Simulation summary

Within vdW-DF2, Hf₃WO₈ (Immm) is found to have a calculated E_gap of 0.00 eV. NaScBi₂O₆ (R3) was studied in r²SCAN+D3(BJ), where its lowest zone-center optical phonon frequency (negative if imaginary) equals 114.9 1/cm. Within r²SCAN, RbHgAlF₆ (P312) is found to have a V/N of 17.5 Å³/atom. Within GGA-PBEsol, Ra₂LaSbO₆ (R3̄) is found to have a K0 of 126 GPa. VSTe (P6̄m2) was studied in r²SCAN+rVV10, where its ΔHf equals -0.68 eV per atom. Within r²SCAN, Sr₂Au₃Ge (R3̄m) (+0.75% biaxial strain in the (0001) plane) is found to have a density of states within about 0.2 eV of the Fermi energy of 0.383 states/eV per atom, an E_strain of 1.039 meV atom⁻¹ and an average of the two in-plane principal stresses (tension taken as positive) of 0.875 GPa. PdSe₂ (Pbca) (-2% uniaxial strain along [100]) was studied in GGA-PBEsol, where its calculated E_gap equals 0.00 eV. Measurements on unstrained PdSe2 (layered pentagonal, Pbca) find a band gap of 0.5 eV (optical transmission and reflection). Within GGA-PBEsol, Pd₃Nb₂O₈ (P1̄) (on the lattice of Cu3Nb2O8) (remark: without LO-TO splitting) is found to have a highest-frequency Γ mode without LO–TO splitting of 798 1/cm. ZrGe₂O₆ (P3̄1m) (+2.25% shear strain between [11-20] and [0001]) was studied in HSE, where its calculated direct band gap equals 5.462 eV. GaB₃Sb₂As₂ (Cm) was studied in PET-OMAD-S (machine-learned potential) (remark: without LO-TO splitting), where its highest-frequency Γ mode without LO–TO splitting equals 626 1/cm. In₂S₃ (R3̄c) (-0.5% biaxial strain in the (10-10) plane) was studied in GGA-PBEsol, where its E_strain equals 0.373 meV atom⁻¹ and its average of the two in-plane principal stresses (tension taken as positive) equals -0.544 GPa. Within PET-OMAD-S (machine-learned potential), CsLi₂SeCl (I4mm) is found to have a V/N of 24.9 Å³/atom. Pd3S2 (R32) was studied in r²SCAN-L, where its ΔHf equals -0.26 eV per atom. MoAs (P6̄m2) was studied in vdW-DF-cx, where its density of states within about 0.2 eV of the Fermi energy equals 0.469 states/eV per atom and its average band velocity magnitude at EF equals 5.356 10⁵ m/s. Within DFT-LDA, Mg2PbSnS4 (Pmm2) (on the lattice of Mg2PbSnSe4) is found to have a calculated direct band gap of 1.176 eV. Within GFN1-xTB (tight binding), Ga2Al2P3Sb (R3m) (+6.75% shear strain between [0001] and [1-100]) is found to have an E_strain of 9.376 meV atom⁻¹ and a σ_shear of 1.999 GPa. BeZn₄STe₄ (I4̄) was studied in r²SCAN, where its V/N equals 25.3 Å³/atom. Within GGA-PBEsol, Cs₂Li₄Br₃Cl₃ (I222) is found to have a K0 of 20 GPa. Ge2Sn4SiC (Amm2) was studied in GGA-PBEsol, where its V/N equals 24.8 Å³/atom. FeAuF₆ (R3̄) (+0.8% biaxial strain in the (10-10) plane) was studied in BLYP, where its calculated E_gap equals 0.34 eV. ordered Ba₀.₅Sr₀.₅Ga₂O₄ (F4̄3m) was studied in DFT-LDA (remark: doubtful: it includes the strain energy of another functional's geometry), where its ΔHf equals -2.27 eV per atom. Within SG4, Na₄BaAs₂ (R3̄m) is found to have a ΔHf of -0.54 eV per atom. NaBiTi₂O₆ (Imm2) was studied in GGA-PBEsol, where its relative permittivity εr (electronic contribution, averaged over directions) equals 7.299 and its n∞ (orientational average) equals 2.702. Experiment gives NaBiTi2O6 (alloy, R3c) a refractive index of 2.321 (film, transmission fringes). Within r²SCAN, NbTi₃C₄ (Pmmm) is found to have a V/N of 10.4 Å³/atom. ordered In₀.₅Ga₀.₅S₀.₅Se₀.₅ (P3m1) was studied in PBEsol on HSE06 bands with spin–orbit coupling, where its orientation-averaged electron mobility at 300 K equals 542.9 cm²/(V s), its μe in the basal plane at 300 K equals 504.9 cm²/(V s), its electron mobility along the c axis at 300 K equals 618.9 cm²/(V s), its average electron mobility in the strained plane at 300 K equals 504.9 cm²/(V s), its electron mobility μe normal to the strain plane at 300 K equals 618.9 cm²/(V s) and its p-type carrier mobility at 300 K (orientational average) equals 75.50 cm²/(V s). PtMn (Pm-3m) was studied in GGA-PBEsol (remark: not the ground state; without LO-TO splitting), where its highest-frequency Γ mode without LO–TO splitting equals 206 1/cm. Within HSE06+D3(BJ), Nb3Te2 (I4/mmm) (+1% biaxial strain in the (001) plane) is found to have a V/N of 20.7 Å³/atom. Within HSE, SrRhNi (Imma) (remark: doubtful: it includes the strain energy of another functional's geometry) is found to have a ΔHf of -0.13 eV per atom. TaNbTe2 (P-62m) was studied in HSE12, where its density of states within about 0.4 eV of the Fermi energy equals 0.507 states/eV per atom and its frequency of the highest optical mode at Γ in the computed cell equals 247.9 1/cm. Within PET-OMat-S (machine-learned potential), HfCuAg (I4mm) is found to have a V/N of 17.0 Å³/atom. Within MACE-MPA-0+D3(BJ) (machine-learned potential), ordered Ba₀.₅Sr₀.₅Zn₂O₃ (C2/m) is found to have a K0 of 122 GPa. Within GGA-PBEsol, ZnGa₂SiAs₄ (I4̄2m) is found to have a V/N of 22.0 Å³/atom.